Q: What does HSE06+D3 give for cubic Mg2Ge?
A: The bulk modulus B is 61 GPa.
In experiments on it, the bulk modulus is 54.6 GPa (single crystal, from measured single-crystal elastic constants).

Q: What does PBE0 give for Co3Al2Si3O12 [Ia-3d]?
A: The bulk modulus B is 182 GPa.